| Formula | Space group | Case | experiment | Method | Remark | Result |
|---|---|---|---|---|---|---|
| black P | Cmce | - | volume 19.03 Å³/atom (293 K, diffraction) | HSE06+D3(BJ) | - | volume 17.5 Å³/atom |
| Sr2Ca | R-3m | - | - | OFR2 | doubtful: it includes the strain energy of another functional's geometry | E_form 0.03 eV atom⁻¹ |
| CaSnSe2 | R-3m | - | - | DFT (PBEsol) | - | elastic stiffness constant C33 85.28 GPa; elastic stiffness constant C44 44.41 GPa; Voigt-Reuss-Hill Poisson ratio ν_VRH 0.263; longitudinal wave velocity of the polycrystalline aggregate 4.323 km/s; shear sound speed (polycrystalline) 2.451 km/s; Θ_D (elastic) 272.9 K |
| CuBi2VO6 | C2/m | - | - | r2SCAN meta-GGA | doubtful: a missing or small moment may come from starting with too little spin, or none | min. optical phonon freq. at Γ (imag. as negative) -93.11 cm-1 |
| Ba2CdWO6 | I4/m | - | - | r2SCAN meta-GGA | doubtful | hole effective mass (harmonic mean over directions) 0.854 mₑ |
| Y3Zr2N4 | P-3m1 | - | - | DFT (PBEsol) | without LO-TO splitting | ω_max(Γ) 536 cm-1 |
| BeZn2Se3 | Imm2 | - | - | DFT (PBEsol) | - | volume 20.4 Å³/atom |
| AuAlSe2 | C2/m | - | - | DFT (PBEsol) | - | static dielectric constant κ 11.6 |
| KTlPdCl3Br | Pm | - | - | DFT (PBEsol) | - | E_form -1.10 eV atom⁻¹ |
| Ni2AuGa | P4/mmm | - | - | WC | - | volume 13.0 Å³/atom |
| ordered In0.25Ga0.75Te0.25Se0.5S0.25 | Cm | - | - | rVV10 | - | effective mass of electrons 0.11 mₑ |
| PbBe7S5Se3 | P3m1 | - | - | optB86b-vdW | - | calculated band gap 0.00 eV |
| Li2SiSe3 | Imm2 | - | - | HSE06 hybrid DFT | - | calculated direct band gap 1.826 eV |
| CuCrO2 | Cmcm | -3% axial strain in the [100] direction | - | r2SCAN meta-GGA | - | net magnetization 0.00 μ_B/atom |
| zinc-blende GaN | F-43m | +3% shear strain between [110] and [001] | unstrained GaN (sphalerite, F-43m): refractive index 2.3 (298 K, average between LO phonon and gap (n infinity)); unstrained GaN (zinc blende, F-43m): electronic permittivity 5.35 (single crystal, 300 K) | r2SCAN meta-GGA | - | min. optical phonon freq. at Γ (imag. as negative) 536.2 cm-1; average electronic part of the relative permittivity 5.517; orientationally averaged refractive index in the long-wavelength limit 2.349 |
| GaAl2N3 | I4/mmm | at 10 GPa | - | DFT (PBEsol) | - | volume 8.4 Å³/atom |
| ordered LiCaP0.5As0.5 | P-6m2 | - | - | DFT (PBEsol) | - | E_form -1.04 eV atom⁻¹ |
| In3BAsSb3 | R3m | - | - | HSE06 hybrid DFT | - | density of states within about 0.2 eV of the Fermi energy 0.043 states/eV per atom |
| PbLa2TiO6 | R-3 | - | - | r2SCAN meta-GGA | doubtful | effective mass of electrons 2.57 mₑ |
| TiCuPtAl | F-43m | - | - | r²SCAN-L | - | density of states within about 0.2 eV of the Fermi energy 0.417 states/eV per atom; average Fermi velocity 2.659 10⁵ m/s |
| BeTe | P42/mnm | - | - | DFT (PBEsol) | - | median photon energy hν for optical transitions 5.101 eV |
| LuZr3 | P4/mmm | - | - | HSE06 hybrid DFT | - | E_form 0.11 eV atom⁻¹ |
| La3YAl8 | P3m1 | - | - | r²SCAN+SOC | - | E_form -0.53 eV atom⁻¹ |
| Rh2Ni2Mg3In | Fmmm | under biaxial strain of +3% in the (100) plane, other dimensions fixed | - | HSE03 | - | calculated band gap 0.00 eV |
| Hf2V2C3N | Pmmm | - | - | DFT (PBEsol) | - | min. optical phonon freq. at Γ (imag. as negative) 125.5 cm-1 |
| ordered Ba0.5Sr0.5CaOS | P3m1 | - | - | MACE-MPA-0 (machine-learned potential) | - | modulus of rigidity (Hill average) 19.26 GPa; Young's modulus (Voigt–Reuss–Hill average) 50.63 GPa; elastic stiffness constant C11 70.29 GPa; elastic stiffness constant C12 32.59 GPa; elastic stiffness constant C13 34.61 GPa; elastic stiffness constant C33 65.67 GPa |
| Ba2ZnTe2F2 | P-4m2 | - | - | GLLB-SC | - | effective mass of electrons 0.30 mₑ |
| ordered BaGaAlSe3.5S0.5 | Cm | - | - | DFT (PBEsol) | - | E_form -1.21 eV atom⁻¹ |
| Cu2HgPbS4 | I-42m | - | - | r²SCAN+SOC | - | volume 22.1 Å³/atom |
| Sc2PdSi2 | P4/mbm | - | - | r2SCAN meta-GGA | - | density of states within about 0.2 eV of the Fermi energy 0.532 states/eV per atom |
| Ge5SSe3Te | R3m | - | - | HSE12 | - | calculated direct band gap 1.098 eV |
| NbMoRu | P4/nmm | - | - | DFT-LDA | - | calculated band gap 0.00 eV |